Simulation summary

[HSE06] Ca₂ZnNAs [P2₁/m, No. 11]: calculated E_gap = 1.50 eV
[r2SCAN] CaAu₆Zn₆ [P6/mmm, No. 191], neutral point defect Zn_Au (15-fold site), relative to the pure elements, supercell of 39 atoms: defect formation energy = 0.08 eV
[r2SCAN] pyrite-type PdN₂: calculated energy separation between the highest filled and lowest empty states = 0.020 eV
[HSE06] Zr₇C₃N₄ [Cm, No. 8], neutral point defect V_C (site 1 of 3), relative to the pure elements, supercell of 42 atoms (remark: doubtful: it includes the strain energy of another functional's geometry): defect formation energy = 1.65 eV
[r2SCAN+D4] MgAg₃Ga₃ [R3̄, No. 148], neutral point defect V_Ag, cell size N_atoms = 28: D(E) averaged from about 0.4 eV below to about 0.4 eV above EF = 0.255 states/eV per atom
[LDA] Tl₂CuAsO₄ [P2₁, No. 4], neutral point defect V_Tl (4-fold site), cell size N_atoms = 32 (remark: doubtful): net magnetic moment of the simulation cell (spin only) = 0.000 μ_B, maximum local spin moment = 0.000 μ_B
[PBEsol] VIr2Zn [P4/mmm], Ga substituting for Zn, 1 in 8: D(E) averaged from about 0.4 eV below to about 0.4 eV above EF = 0.722 states/eV per atom
[HSE06] (100)-oriented InMnF₃ surface [C2/m, No. 12], slab thickness = 21.6 Å (remark: not the ground state): CBM depth below vacuum = 2.61 eV
[HSE06+D3(BJ)] Hf₂S₂SeTe [Pm, No. 6]: calculated E_gap = 0.49 eV
[r2SCAN] Cr₃Ir [Pm3̄n, No. 223]: V/N = 12.2 Å^3/atom; vs observed: volume = 12.71 Å³/atom (diffraction)
[r2SCAN] MgBeSi₂As₂P₂ [C2, No. 5]: average distance from As to its 4 nearest neighbors = 2.385 Å, average distance from P to its 4 nearest neighbors = 2.318 Å
[r2SCAN] δ-WN [P6̄m2, No. 187], point defect Bi_W, 1 of 18 replaced: D(E) averaged from about 0.4 eV below to about 0.4 eV above EF = 0.375 states/eV per atom